MS2 run on zinc-blende ZnS [F-43m], +1% biaxial strain in the (111) plane, other dimensions held finished: theoretical direct gap E_g,dir = 2.379 eV; vs expt.: unstrained ZnS (zinc blende, F-43m): band gap 3.68 eV (direct, bulk)
DFT (PBEsol) run on In4TeSeS2, sheet, uniaxially strained in-plane by -2%, normal to a shortest lattice vector finished: theoretical direct gap E_g,dir = 1.520 eV
HSEsol run on epsilon-iron monosilicide, biaxially strained by +1.6% in the (001) plane, cell otherwise fixed finished: theoretical direct gap E_g,dir = 1.460 eV; vs expt.: unstrained FeSi (cubic FeSi (B20), P213): smallest direct gap 0.07 eV (single crystal, 7 K, spectroscopic ellipsometry)
DFT (PBE) run on Ca2TiSnO6 [No. 25], pressure: 16 GPa finished: theoretical direct gap E_g,dir = 3.362 eV
GW (G₀W₀@PBEsol) run on WMoS4 [No. 6], biaxially strained by +1.5% in the (001) plane finished: theoretical direct gap E_g,dir = 2.059 eV; vs expt.: unstrained WMoS4 (alloy, P63/mmc): smallest direct gap 1.85 eV (photoluminescence)
r²SCAN+D4 run on Sb4Se3S3 [No. 31] finished: theoretical direct gap E_g,dir = 1.113 eV; vs expt.: Sb4Se3S3 (alloy, Pnma): band gap 1.33 eV (nanostructure, optical absorption)
r2SCAN meta-GGA run on HfGe4SiN8 [R3m], +1.6% biaxial strain in the (10-10) plane, other dimensions held finished: theoretical direct gap E_g,dir = 1.965 eV
r2SCAN meta-GGA run on Sn2GeMgO4, sheet finished: theoretical direct gap E_g,dir = 2.831 eV
PBE0 run on Sr2BiTaO6 [No. 148] finished: theoretical direct gap E_g,dir = 4.185 eV
DFT-LDA run on MgZnO2 [No. 187], biaxially strained by -1.5% in the (10-10) plane, cell otherwise fixed finished: theoretical direct gap E_g,dir = 2.179 eV; vs expt.: MgZnO2 (alloy, P63mc): band gap 4.5 eV (film)
DFT (PBE) run on cubic perovskite lead metastannate finished: theoretical direct gap E_g,dir = 1.692 eV; vs expt.: PbSnO3 (Fd-3m): band gap 2.8 eV (powder, UV-vis diffuse reflectance)
HSE06@PBE run on indium(I) bromide [No. 63] finished: theoretical direct gap E_g,dir = 1.883 eV; vs expt.: smallest direct gap 2.33 eV (2 K, polarised reflection)
r2SCAN meta-GGA run on Ga3PAsSb [No. 156], biaxially strained by -0.75% in the (0001) plane (remark: doubtful: the gap is so narrow that the bands may be crossed or inverted) finished: theoretical direct gap E_g,dir = 0.029 eV
DFT (PBE) run on WMoO6 [P4mm], at 6 GPa finished: theoretical direct gap E_g,dir = 0.213 eV
rev-vdW-DF2 run on HfSn3S8 [No. 164] finished: theoretical direct gap E_g,dir = 0.341 eV
HSE03 run on MoCrS2Se2 [P3m1], -1.2% biaxial strain in the (0001) plane finished: theoretical direct gap E_g,dir = 0.972 eV